bulk bcc Ta, stress-free / r2SCAN+rVV10 (remark: not checked against measurements) / lattice constant a 3.295 Å
layered hexagonal (held flat) GaN with O on 6.25% of the anion sites and compensating vacancies on 2.08% of the cation sites, stress-free, Ga47N45O3 cell / GGA-PBEsol (remark: not checked against measurements) / a-axis lattice constant 3.310 Å / c 4.695 Å
WNiP (space group P-62m, #189) / r²SCAN / cell parameter a 5.792 Å / lattice constant c 3.767 Å
w-Al0.75Sc0.25N:Y with Y at 16.7% of cation sites, (0001) epitaxial film, -2% biaxial strain, alloy modeled by one Al28Sc12Y8N48 SQS / GGA-PBEsol (remark: not checked against measurements) / a-axis lattice constant 3.291 Å / c 5.167 Å
wurtzite GaN with Mg on 8.33% of the cation sites and Hf on 8.33% of the cation sites, (0001) film at +2% biaxial strain, one quasi-random Ga40Mg4Hf4N48 cell / GGA-PBEsol (remark: not checked against measurements) / a-axis lattice constant 3.298 Å / c 5.130 Å
In- and Ta-codoped o-ZrO2 (Pca2₁), In at 12.5% and Ta at 12.5% of the cation sublattice, zero stress, one Zr24In4Ta4O64 special quasirandom structure (SQS) / GGA-PBEsol (remark: not checked against measurements) / a-axis lattice constant 5.259 Å / cell parameter b 5.035 Å / c 5.070 Å
Al,F-codoped polar orthorhombic ZrO2 (Pca2₁) with Al on 6.25% of cation sites and F on 3.12% of anion sites, zero stress, one Zr30Al2O62F2 special quasirandom structure (SQS) / GGA-PBEsol (remark: not checked against measurements) / a-axis lattice constant 5.262 Å / cell parameter b 5.033 Å / c 5.061 Å
Ruddlesden-Popper-type Ba3Sn2O7, stress-free I4/mmm structure, axes of the undistorted Ruddlesden-Popper cell, a ≤ b / GGA-PBEsol / a-axis lattice constant 4.140 Å / unit-cell edge length b 4.140 Å / lattice constant c 21.391 Å / cell volume divided by the number of formula units 183.35 Å³
w-GaN:Lu with Lu at 41.7% of cation sites, zero stress, one Ga28Lu20N48 special quasirandom structure (SQS) / GGA-PBEsol (remark: not checked against measurements) / a-axis lattice constant 3.405 Å / c 5.286 Å
WRh3 (space group P6_3/mmc, #194) / GGA-PBEsol / cell parameter a 5.4398 Å / lattice constant c 4.3276 Å [experimental value: a = 5.453, c = 4.35 Å (MgCd3 type, ordered by annealing at 1200 C, X-ray diffraction)]
Li2RhGa (space group F-43m, #216) / RPBE / cell parameter a 6.061 Å [experimental value: a = 6.032 Å]
diamond-cubic Ge (space group Fd-3m) / HSE06 (as a correction to r2SCAN forces) / cell parameter a 5.675 Å [experimental value: a = 5.65 Å (experimental reference value)]
AlN in the flat-layer P6_3/mmc-type hexagonal structure (planarity imposed), 4.17% of cation sites occupied by Sc, zero stress, one Al46Sc2N48 special quasirandom structure (SQS) / r2SCAN+rVV10 / a-axis lattice constant 3.308 Å / c 4.151 Å
wurtzite AlN with Ca on 16.7% of the cation sites and Si on 16.7% of the cation sites, stress-free, one quasi-random Al32Ca8Si8N48 cell / LDA (remark: not checked against measurements) / a-axis lattice constant 3.162 Å / c 5.036 Å
Ti-substituted Pca2₁ ZrO2, 6.25% of cation sites, (111) epitaxial film, -3% biaxial strain, alloy modeled by one Zr30Ti2O64 SQS / GGA-PBEsol (remark: not checked against measurements) / a-axis lattice constant 5.177 Å / cell parameter b 4.978 Å / c 5.005 Å
Pd2Be (space group I4/mmm) / GGA-PBEsol / cell parameter a 2.738 Å / lattice constant c 9.707 Å [experimental value: a = 2.75, c = 9.715 Å (295 K, powder X-ray diffraction)]
wurtzite GaN with Mg on 18.8% of the cation sites and compensating vacancies on 6.25% of the N sites, zero stress, one Ga39Mg9N45 special quasirandom structure (SQS) / LDA (remark: not checked against measurements) / a-axis lattice constant 3.210 Å / c 5.181 Å
Ruddlesden-Popper Sr5Ti4O13, (001) film at -0.5% biaxial strain, space group Ccce, the ideal Ruddlesden-Popper cell's axes a ≤ b / GGA-PBEsol (remark: not checked against measurements) / a-axis lattice constant 3.866 Å / unit-cell edge length b 3.866 Å / lattice constant c 35.953 Å / cell volume divided by the number of formula units 268.73 Å³ / mean octahedron–anion–octahedron bond angle 174.6 deg
hafnium-doped rocksalt GaN, dopant site fraction 12.5%, compensating cation-vacancy site fraction 4.17%, zero stress, one Ga40Hf6N48 special quasirandom structure (SQS) / LDA (remark: not checked against measurements) / a-axis lattice constant 4.243 Å
wurtzite Al0.67Sc0.33N with P on 8.33% of the anion sites, stress-free, one quasi-random Al32Sc16P4N44 cell / LDA (remark: not checked against measurements) / a-axis lattice constant 3.295 Å / c 5.032 Å
Al0.75Sc0.25N in the sodium chloride structure with Be occupying 12.5% of the cation positions and 4.17% of the N positions left vacant to balance the charge, zero stress, one Al30Sc12Be6N46 special quasirandom structure (SQS) / GGA-PBEsol (remark: not checked against measurements) / a-axis lattice constant 4.179 Å
sphalerite-type GaN with Sc occupying 45.8% of the cation sublattice, zero stress, one Ga26Sc22N48 special quasirandom structure (SQS) / r²SCAN / a-axis lattice constant 4.671 Å
CaTiO3 with the perovskite structure, film with -1% biaxial strain in the (001) plane, Pm symmetry, pseudocubic frame with a ≤ b / GGA-PBEsol (remark: not checked against measurements) / a-axis lattice constant 3.766 Å / unit-cell edge length b 3.766 Å / lattice constant c 3.843 Å / cell volume divided by the number of formula units 54.48 Å³ / mean octahedron–anion–octahedron bond angle 153.3 deg / maximum absolute deviation of the lattice angles α, β, γ from 90° 1.1 deg
HfO2 in the polar orthorhombic Pca2_1 phase, (111) film, -1% epitaxial strain / LDA (remark: not checked against measurements) / a-axis lattice constant 5.159 Å / cell parameter b 4.959 Å / c 4.981 Å